First-principles data

compound & symmetry & case & experiment & method & result \\
\hline
rhombohedral Bi2Se3 & R-3m & - & a = 4.15, c = 28.65 Å (Bi2Te3 type), density 7.51 g/cm³ (tetradymite) & PBE+D3(BJ) & lattice constant a 4.145 Å; lattice constant c 28.31 Å; density 7.745 g/cm³; mean distance to the nearest neighbour 2.905 Å; mean spacing of the layers 9.437 Å \\
rhombohedral ScAlO$_3$ (scandium aluminate) & R3c, No. 161 & - & - & GGA-PBEsol & lattice constant a 5.073 Å; lattice constant c 13.20 Å \\
trigonal PtS$_2$ (platinum disulfide) & P$\bar{3}$m1, No. 164 & - & a = 3.542, c = 5.043 Å (CdI2 type, single crystal), density 7.85 g/cm³ (hexagonal, 298 K) & PBE+D3(BJ) & lattice constant a 3.584 Å; lattice constant c 4.644 Å; density 8.332 g/cm³; mean distance to the nearest neighbour 2.396 Å; mean spacing of the layers 4.644 Å \\
zirconium carbosulfide MAX phase & P6$_3$/mmc, No. 194 & chlorine incorporated on the carbon sublattice, on 1 of 8 sublattice sites & - & r²SCAN & lattice constant a 3.469 Å; lattice constant c 12.21 Å; mean distance from the doped site to its 6 nearest neighbours 2.567 Å; change in volume per atom 2.529 % \\
4H-ZnS & P63mc & Ag substituting for Zn (site 1 of 2), 1 in 16 & - & GGA-PBE & lattice constant a 3.851 Å; lattice constant c 12.69 Å; mean distance from the doped site to its 4 nearest neighbours 2.478 Å; change in volume per atom 0.896 % \\
hexagonal MoRuN$_2$ & P6$_3$/mmc, No. 194 & - & - & GGA-PBE & lattice constant a 2.876 Å; lattice constant c 11.17 Å \\
monoclinic Al$_3$P$_2$As & Cm, No. 8 & sulfur incorporated on the phosphorus sublattice (site 2 of 4), 25% S-doped & - & GGA-PBE & lattice constant a 20.48 Å; lattice constant b 3.978 Å; lattice constant c 6.757 Å; mean distance from the doped site to its 4 nearest neighbours 2.442 Å; change in volume per atom -0.739 % \\
hexagonal NbZrN$_2$ & P$\bar{6}$m2, No. 187 & - & - & GGA-PBEsol & lattice constant a 3.043 Å; lattice constant c 5.512 Å \\
HfO2 & P42/nmc & Zr substituting for Hf, 1 in 8 & - & GGA-PBEsol & lattice constant a 3.557 Å; lattice constant c 5.137 Å; mean distance from the doped site to its 4 nearest neighbours 2.078 Å; change in volume per atom 0.360 % \\
6H-silicon carbide & P6$_3$mc, No. 186 & boron incorporated on the carbon sublattice (site 1 of 3), 16.7% B-doped & - & GGA-PBE & lattice constant a 3.104 Å; lattice constant c 15.60 Å; mean distance from the doped site to its 4 nearest neighbours 2.019 Å; change in volume per atom 3.384 % \\
monoclinic NaNO$_3$ (sodium nitrate) & C2/c, No. 15 & silicon incorporated on the nitrogen sublattice, on 1 of 6 sublattice sites & - & GGA-PBEsol & lattice constant a 8.977 Å; lattice constant b 5.174 Å; lattice constant c 6.263 Å; mean distance from the doped site to its 3 nearest neighbours 1.575 Å; change in volume per atom 3.198 % \\
hexagonal MoN (molybdenum mononitride) & P6$_3$/mmc, No. 194 & - & - & LDA & lattice constant a 2.822 Å; lattice constant c 11.24 Å \\
rhombohedral Al$_2$CS & R3m, No. 160 & germanium incorporated on the aluminum sublattice (3-fold site), 12.5% Ge-doped & - & GGA-PBE & lattice constant a 3.434 Å; lattice constant c 18.41 Å; mean distance from the doped site to its 3 nearest neighbours 2.003 Å; change in volume per atom -0.271 % \\
β-yttrium disilicate & - & - & a = 6.875, b = 8.97, c = 4.721 Å (powder diffraction, on the paper's own axes) & GGA-PBEsol & lattice constant a 6.859 Å; lattice constant b 8.961 Å; lattice constant c 4.748 Å; β of the conventional cell 101.8 ° \\
rhombohedral NaYS$_2$ (sodium yttrium sulfide) & R$\bar{3}$m, No. 166 & magnesium incorporated on the sodium sublattice, on 1 of 7 sublattice sites & - & r²SCAN & lattice constant a 3.943 Å; lattice constant c 19.45 Å; mean distance from the doped site to its 6 nearest neighbours 2.732 Å; change in volume per atom -3.226 % \\
Sc3InN4 & P4/mmm & Ge substituting for In, 1 in 4 & - & GGA-PBE & lattice constant a 3.201 Å; lattice constant c 9.139 Å; mean distance from the doped site to its 6 nearest neighbours 2.175 Å; change in volume per atom -1.587 % \\
tetragonal ordered Zr$_{0.5}$Ti$_{0.5}$O$_2$ & I$\bar{4}$m2, No. 119 & - & Zr0.5Ti0.5O2 (orthorhombic, Pbcn): density 5.15 g/cm³ (theoretical density from unit cell) & GGA-PBE & lattice constant a 3.919 Å; lattice constant c 10.25 Å; density 4.285 g/cm³; mean distance to the nearest neighbour 1.998 Å; shortest distance between two atoms 1.985 Å \\
cubic HfW & Pm$\bar{3}$m, No. 221 & - & - & GGA-PBEsol & lattice constant a 3.300 Å; density 16.74 g/cm³; mean distance to the nearest neighbour 2.858 Å; shortest distance between two atoms 2.858 Å \\
CdZnSe2 & R3m & Mg substituting for Zn, 1 in 7 & - & LDA & lattice constant a 4.108 Å; lattice constant c 20.27 Å; mean distance from the doped site to its 4 nearest neighbours 2.566 Å; change in volume per atom 1.129 % \\
ZrGeO4 & F222 & N substituting for O (3-fold site), under +1.5% of biaxial strain in the (110) plane (on the ordered crystal's own axes), 1 in 20 & - & LDA & lattice constant a 5.274 Å; lattice constant b 5.437 Å; lattice constant c 10.35 Å; mean distance from the doped site to its 3 nearest neighbours 1.997 Å; change in volume per atom 0.599 % \\
orthorhombic ordered Ta$_{0.5}$Nb$_{0.5}$As$_{0.5}$P$_{0.5}$ & Pmm2, No. 25 & titanium incorporated on the niobium sublattice (next to 6 P), 25% Ti-doped & - & GGA-PBE & lattice constant a 3.390 Å; lattice constant b 3.400 Å; lattice constant c 11.64 Å; mean distance from the doped site to its 6 nearest neighbours 2.554 Å; change in volume per atom -0.171 % \\
Hf2CN & P4/mmm & - & - & GGA-PBE & lattice constant a 3.252 Å; lattice constant c 4.593 Å \\
monoclinic FeCo$_2$NiB$_2$ & Cm, No. 8 & ruthenium incorporated on the iron sublattice, on 1 of 6 sublattice sites & - & GGA-PBEsol & lattice constant a 6.957 Å; lattice constant b 4.202 Å; lattice constant c 4.953 Å; mean distance from the doped site to its 15 nearest neighbours 2.485 Å; change in volume per atom 1.264 % \\
trigonal Zr$_2$Mo$_2$S$_7$Br & P3m1, No. 156 & middle pair & - & PBE+D3(BJ) & lattice constant a 6.709 Å; lattice constant c 12.17 Å; shortest distance between the two Br atoms 4.650 Å \\